Calculated properties

InAlPSb (P3m1, #156) by PBE+D3(BJ) (remark: doubtful: it includes the strain energy of another functional's geometry) -> formation enthalpy -0.08 eV atom⁻¹
NbIrGe (Pnma, #62), (010) face, thickness t = 5.9 Å by revPBE -> E_vac − EF 4.50 eV
rock-salt PbSe (Fm-3m), (110) surface, 8.8 Å film by r2SCAN+rVV10 -> theoretical bandgap energy 1.36 eV [observed: bulk PbSe (halite, Fm-3m): band gap = 0.27 eV]
LaIrSi3 (I4mm, #107), neutral Ir monovacancy, cell size N_atoms = 45 by r2SCAN meta-GGA -> mean outward NN displacement Δr around the defect -0.005 Å, maximum change in position of a host atom 0.172 Å
antiperovskite Ca3NSb by GGA-PBE -> cell volume per atom 23.2 Å³ per atom [observed: volume = 22.87 Å³/atom (diffraction)]
Ga5PAs4 (Cm, #8), neutral As monovacancy (site 4 of 4), cell size N_atoms = 30 by HSE06 hybrid DFT (remark: doubtful: the step to a band edge, which was taken from another method's bands, may not hold here) -> theoretical largest spacing between adjacent energy levels near the Fermi level 0.362 eV, theoretical electronic gap between occupied and empty levels 0.000 eV [observed: GaP0.2As0.8 (alloy, F-43m): band gap = 1.67 eV (polycrystal, 1e+17 carriers per cm³, 300 K, direct, electroreflectance)]
Ga2AlInO6 (R3, #146) by SevenNet-l3i5 (machine-learned potential) -> Hill shear modulus 84.52 GPa, Hill-averaged Young's modulus 220.3 GPa, frequency of the highest optical mode at Γ in the computed cell 656.3 1/cm, mixing energy relative to GaAlO3 and GaInO3 in the R32 structure 7.967 meV per atom, Poisson's ratio (Voigt–Reuss–Hill average) 0.303, longitudinal sound velocity vl (polycrystalline) 7.054 km s⁻¹
K4Br3Cl (Pm-3m) by PET-MAD-S 1.6 (machine-learned potential) -> mixing energy relative to KCl and KBr in the Fm-3m structure 8.304 meV per atom
theta-Al2Cu (I4/mcm), (100) surface, 6.0 Å film by r2SCAN meta-GGA (remark: doubtful) -> density of states within about 0.2 eV of the Fermi energy 0.440 states/eV per atom
cubic aluminum arsenide by r2SCAN meta-GGA -> cell volume per atom 22.9 Å³ per atom [observed: volume = 22.67 Å³/atom (diffraction)]
ZrBrCl (P4/nmm), (100) surface, 4.6 Å film by GGA-PBE -> surface energy per unit area -0.13 J/m²
MnPd2Li (Fm-3m), (110) surface, 8.5 Å film by PW91 -> E_vac − EF 4.13 eV
SnGeTe2 (Cm) by GGA-PBEsol -> theoretical bandgap energy 0.21 eV
Ga4Se3S (P3m1, #156), Br on the Se site (site 2 of 3), on 1 of 12 sublattice sites by PET-OMat-S (machine-learned potential) (remark: doubtful: it includes the strain energy of another functional's geometry) -> substitution energy 0.53 eV
VTaC2 (R-3m, #166), (10-10) face, thickness t = 3.6 Å by DFT-LDA -> E_vac − EF 4.36 eV
K4OI2 (I4/mmm, #139), (100) face, thickness t = 5.4 Å by MACE-MPA-0 (machine-learned potential) -> surface energy per unit area 0.17 J/m²
alpha-lithium metaborate, (010) face, thickness t = 8.7 Å by GGA-PBEsol -> ionisation energy 6.41 eV
Bi2Sb2SeSTe4, sheet by GGA-PBE -> electron effective mass m* 0.10 mₑ
α-quartz silicon dioxide (P3221, #154), (0001) face, thickness t = 7.3 Å by HSE06@PBE -> theoretical smallest valence-to-conduction band gap at the same k-point 5.557 eV [observed: bulk SiO2 (P42/mnm): optical gap = 8.75 eV (single crystal, 290 K, optical absorption threshold)]
InGaAsP (Pmc21, #26), (010) face, thickness t = 7.2 Å by PW91 -> electron affinity (EA) 3.85 eV
Al2GaP2As (P3m1, #156), (11-20) face, thickness t = 7.8 Å by PBEsol+D3(BJ) -> electron affinity (EA) 4.24 eV
In4AlP3As2 (Cm, #8), (010) face, thickness t = 4.2 Å by MACE-MPA-0 (machine-learned potential) -> surface energy per unit area 0.47 J/m²
Nb2SC MAX phase, B on the C site, on 1 of 8 sublattice sites by WC -> density of states within about 0.4 eV of the Fermi energy 0.423 states/eV per atom
MoSi2C3 (P3m1, #156), B on the C site (site 1 of 6), on 1 of 24 sublattice sites by GGA-PBE -> lattice parameter along the a axis 3.110 Å, c 16.26 Å, average distance from the dopant site to its 4 nearest neighbors 2.108 Å, ΔV_atom/V_atom 0.474 %
beta-silicon nitride, (0001) face, thickness t = 7.3 Å by r2SCAN+D3(BJ) -> ionisation energy 6.00 eV
beta-germanium(IV) nitride (P63/m, #176) by GGA-PBE -> lattice parameter along the a axis 8.121 Å, c 3.111 Å [observed: a = 8.038, c = 3.074 Å (β)]
SnPtS4 (P2/m, #10), two-dimensional crystal, 1-layer by MACE-MPA-0+D3(BJ) (machine-learned potential) -> cleavage energy Ecl 0.48 J/m²
Lu2CdS4 (Fd-3m, #227), neutral Lu monovacancy, cell size N_atoms = 28 by r2SCAN meta-GGA (remark: doubtful: the moment doesn't fit the electron count, so bands are partly filled on this k-mesh) -> theoretical largest spacing between adjacent energy levels near the Fermi level 1.176 eV, theoretical electronic gap between occupied and empty levels 0.000 eV [observed: undoped Lu2CdS4 (Fd-3m): band gap = 2.5 eV (powder, 300 K, optical)]
InAlO3 (C2/m, #12), (100) face, thickness t = 12.6 Å by GGA-PBEsol -> ionisation energy 6.73 eV
Sn2SSe (R-3m, #166), neutral S monovacancy, cell size N_atoms = 28 by DFT-LDA -> theoretical largest spacing between adjacent energy levels near the Fermi level 0.257 eV, theoretical electronic gap between occupied and empty levels 0.000 eV
half-Heusler TiIrSb (F-43m, #216) by GGA-PBEsol -> theoretical bandgap energy 0.83 eV [observed: optical gap = 2.4 eV (diffuse reflectance)]
matlockite PbFCl, (100) face, thickness t = 4.0 Å by GGA-PBE -> ionisation energy 7.23 eV